Within DFT (r2SCAN), Ba<sub>3</sub>SrCa<sub>2</sub>Mo<sub>2</sub>O<sub>12</sub> (P-4m2) is found to have a magnetic moment of 0.00 μB per atom.
The (010) face of Sr<sub>2</sub>P<sub>2</sub>Se<sub>6</sub> (P2<sub>1</sub>/c) was studied in DFT (r2SCAN), where its surface energy equals 0.34 J/m².
MnPd<sub>5</sub> (Cmmm) was studied in DFT (r2SCAN), where its magnetisation μ0M in r2SCAN equals 0.75 T, its self-consistent anisotropy field in r2SCAN equals 1.12 T, its self-consistent bound on the energy product in r2SCAN equals 113 kJ/m³ and its self-consistent magnetic hardness κ in r2SCAN equals 0.86.
Within DFT (r2SCAN), BaAg2As2 (I4/mmm) is found to have a magnetic moment of 0.00 μB per atom.
Within hybrid DFT (HSE06), elpasolite Rb<sub>2</sub>NaScF<sub>6</sub> is found to have a calculated band gap of 9.39 eV.
Within hybrid DFT (HSE06), Sr6ZrO8 (Fm-3m) is found to have a calculated least direct gap of 5.32 eV.
Sr2FeH6 (Fm-3m) was studied in DFT (r2SCAN), where its density equals 3.88 g/cm³, its energy above competing phases equals -140 meV/atom and its cohesive energy equals 3.05 eV/atom.
rocksalt magnesium selenide (Fm-3m) was studied in derived from diffusion Monte Carlo on cohesion (with LDA's fixed nodes) and from the RPA on formation and cohesion (on r2SCAN's orbitals), where its shortfall of the RPA's cohesive energy equals 0.14 eV per atom.
Cu<sub>6</sub>I<sub>5</sub>Br (P3m1) was studied in r2SCAN+rVV10, where its formation energy equals -0.20 eV per atom.
Within DFT (r2SCAN), Ba<sub>5</sub>Nb<sub>4</sub>O<sub>15</sub> (P-3m1) is found to have a formation energy of -3.21 eV per atom.
Within a photovoltaic cell's simulation (drift-diffusion, with HSE06's gap and AMSET on r2SCAN's bands), LiPN<sub>2</sub> (I-42d) is found to have a cell efficiency in sunlight of 0 %.
Sc2FeIr5B2 (P4/mbm) was studied in r2SCAN+DMFT at 600 K with a fixed double counting, where its magnetic ions' share of the states at the poorer edge of the gap by DMFT, taken as 0 if there is no gap or a wide band sets it equals 0.00 % and its mean lasting moment of the Fe atoms by DMFT equals 2.60 μB.
K2NiF4-type barium orthostannate was studied in r2SCAN, at 300 K with vibrations, where its volume at 300 K with vibrations by r2SCAN equals 16.65 Å³ per atom. When it is measured, the volume is 16.17 Å³/atom (diffraction).
Within DFT (PBEsol), Lu3AlO6 (R-3) is found to have a volume of 12.3 Å³ per atom.
The (211) face of Mo<sub>6</sub>ZnSi (Pm-3) was studied in DFT (r2SCAN), where its surface energy equals 2.92 J/m².
Ba<sub>6</sub>N<sub>3</sub>Br<sub>2</sub>F (C2/m) was studied in DFT (r2SCAN), where its bulk modulus equals 43 GPa.
Within DFT (r2SCAN), α-BaZn<sub>2</sub>As<sub>2</sub> (Pnma) is found to have a formation energy of -0.84 eV per atom.
chalcopyrite magnesium germanium phosphide (type: NaFeO2) was studied in the relaxation of a second structure type (LDA), where its calculated functional's gap in the α-NaFeO2-type form equals 0.00 eV.
lanthanum oxytelluride (La<sub>2</sub>O<sub>2</sub>Te) (I4/mmm) was studied in G0W0 with the Bethe-Salpeter equation (from r2SCAN) (remark: estimated for the indirect exciton, with the direct one at 3.68 eV), where its calculated optical gap by G0W0 and the Bethe-Salpeter equation equals 3.09 eV.
Within r2SCAN+DMFT at 600 K with a fixed double counting, TiIrZn (P-3m1) is found to have a magnetic ions' share of the states at the poorer edge of the gap by DMFT, taken as 0 if there is no gap or a wide band sets it of 0.00 %.
Tm<sub>11</sub>Ir<sub>4</sub>In<sub>9</sub> (Cmmm) was studied in DFT (r2SCAN), where its volume equals 23.2 Å³ per atom.
Ti<sub>3</sub>Ni<sub>4</sub>As<sub>4</sub> (Pm) was studied in r2SCAN+DMFT at 600 K with a fixed double counting, paramagnetic, where its paramagnet's gap by DMFT equals 0.0 eV, its mass enhancement by DMFT equals 1.22, its instantaneous local moment by DMFT equals 1.581 μB and its lasting local moment by DMFT equals 0.09 μB.
strontium zirconium selenide (SrZrSe<sub>3</sub>) (Pnma) was studied in hybrid DFT (HSE06), where its calculated least direct gap equals 0.83 eV.
Within r2SCAN+U, Ba<sub>2</sub>Ti<sub>11</sub>O<sub>24</sub> (P1) is found to have a volume of 12.2 Å³ per atom.